compound & space group & system & theory & remark & result & measured \\
\hline
Ti5Ir4Al & P4/mmm & - & r2SCAN-L & - & optical reflectivity at a wavelength of 589 nm 48.41 %; 589 nm refractive index 3.850; imaginary part of the refractive index at 589 nm 2.516; 193 nm refractive index 1.292; imaginary part of the refractive index at 193 nm 2.393 & - \\
Ir₅NiSi₆ & #12 & - & PBEsol & - & near-Fermi-level density of states (DOS, window half-width ≈ 0.4 eV) 0.238 states/eV per atom & - \\
CaZn₅O₆ & #156 & - & MACE-MPA-0 (machine-learned potential) & - & bulk modulus K 112 GPa & - \\
Al₃B₅N₈ & #187 & at 4 GPa & rev-vdW-DF2 & - & average volume per atom 10 Å3/atom & - \\
MgHg₃STe₃ & #160 & - & PBEsol & - & bulk modulus K 42 GPa & - \\
InAlPAs & #156 & +3% uniaxial strain along [1-100], other dimensions held & M11 & - & calculated smallest direct gap 5.516 eV & - \\
In₃Al₂P₂N₂As & #6 & +2% uniaxial strain along [001] & PBEsol & - & strain energy per atom 3.005 meV atom⁻¹; axial stress under uniaxial loading (tensile positive) 2.552 GPa & - \\
strontium metaplumbate & #167 & - & LAK & - & average volume per atom 15 Å3/atom & SrPbO3 (Pnma): volume 14.54 Å³/atom (diffraction) \\
L12 Fe₃Ga & - & +2% uniaxial strain along [110] & PBEsol+DMFT & - & largest screened d-shell local moment in the paramagnetic phase 1.954 Bohr magnetons; maximum instantaneous local moment of a d shell 2.408 Bohr magnetons & - \\
Pd8Al & I4/mmm & - & LDA & doubtful: it includes the strain energy of another functional's geometry & formation enthalpy -0.3 eV per atom & - \\
In₃Al₂P₃As₂ & #160 & -3.6% biaxial strain in the (0001) plane, other dimensions held & GFN1-xTB (tight binding) & - & strain energy per atom 31.58 meV atom⁻¹; mean in-plane stress σ_∥ (positive = tensile) -6.231 GPa & - \\
VMn₂Si & #123 & +3% biaxial strain in the (001) plane & LDA & - & net spin moment 0.2 μ_B/atom & - \\